formula	symmetry	case	method	remark	result	measured
rhombohedral SrBa₂Li₃P₃	R32, #155	-	r2SCAN meta-GGA	-	crystal density 3.585 g/cm³; mean nearest-neighbour distance 2.781 angstrom; unit cell dimension a 7.582 angstrom; lattice constant c 13.29 angstrom; average distance between Sr and its 12 nearest neighbours 3.355 angstrom; average distance between Ba and its 12 nearest neighbours 3.363 angstrom	-
trigonal NiPtSi	P3m1, #156	+3.6% uniaxial strain along [1-100], other dimensions held	r2SCAN meta-GGA	-	ρ(300 K) 11 uOhm cm	unstrained NiPtSi (P-62m): resistivity = 273 μΩ cm (polycrystal, 300 K, four-probe)
cubic AlSrF₆	Fm3̄m, #225	-	DFT (PBEsol)	-	lowest zone-center optical phonon frequency (negative if imaginary) 34.34 1/cm	-
monoclinic CdP₄	P2₁/c, #14	-	DFT (PBEsol)	-	unit cell dimension a 5.233 angstrom; unit-cell parameter b 5.118 angstrom; lattice constant c 7.600 angstrom; crystal density 3.905 g/cm³; mean nearest-neighbour distance 2.270 angstrom; β angle of the conventional unit cell 99.17 deg	a = 5.27, b = 5.19, c = 7.66 Å (X-ray diffraction, on the paper's own axes), density = 3.9 g/cm³ (monoclinic)
cubic FeRuZrSc	F4̄3m, #216	-1.5% biaxial strain in the (001) plane	LAK	-	density of electronic states g(E) within roughly 0.2 eV on either side of the Fermi level 0.445 states/eV per atom; average electron speed at the Fermi level 6.099 10⁵ m/s	-
orthorhombic Al₄NP₂Bi	Pmm2, #25	on the lattice of Ga4NP2Bi	sX-LDA	-	calculated band-gap energy 0.0 eV	-
monoclinic PbSnGe₃Si₃	Pm, #6	+1.6% biaxial strain in the (001) plane, other dimensions held	HSE06 hybrid DFT	-	calculated band-gap energy 0.2 eV	-
cubic MnNbRb₂F₆	Fm3̄m, #225	-	DFT (PBEsol)	without LO-TO splitting	top zone-centre optical mode 452 1/cm	-
Zr3Ti3Te4	Amm2	-	r2SCAN+D3(BJ)	-	calculated band-gap energy 0.0 eV	-
orthorhombic Al₂InSb₃	Imm2, #44	-	DFT-LDA	-	directionally averaged hole effective mass (harmonic mean) 0.134 m_0	-
cubic AlLiK₂F₆	Fm3̄m, #225	-	WC	-	calculated minimum vertical band gap 7.844 eV	-
tetragonal AlTlS₂	I4/mcm, #140	-	r2SCAN meta-GGA	-	calculated band-gap energy 0.0 eV	-
trigonal Nb₂Li₂Se₃S	P3m1, #156	-3% uniaxial strain along [11-20]	LAK	-	calculated minimum vertical band gap 1.419 eV	-
orthorhombic Al₂PtCo₂La	Cccm, #66	-	r2SCAN meta-GGA	-	density of electronic states g(E) within roughly 0.4 eV on either side of the Fermi level 0.761 states/eV per atom; VRH shear modulus G 76.82 GPa; isotropic Young's modulus in the Voigt–Reuss–Hill (VRH) scheme 194.8 GPa; maximum zone-centre vibrational frequency of the computational cell 401.5 1/cm; Poisson's ratio ν_H in the Hill approximation 0.268; longitudinal sound velocity v_l (polycrystalline) 5.301 km s⁻¹	-
rock-salt CaO	Fm-3m	+0.8% biaxial strain in the (111) plane	r2SCAN+D3(BJ)-ATM	-	strain energy 1.356 meV per atom; ⟨σ_∥⟩ (tension positive) 1.972 GPa	-
orthorhombic Rh₆AlHf₂Sc₃	Immm, #71	-	BLYP	doubtful: it includes the strain energy of another functional's geometry	formation energy per atom -1.0 eV/atom	-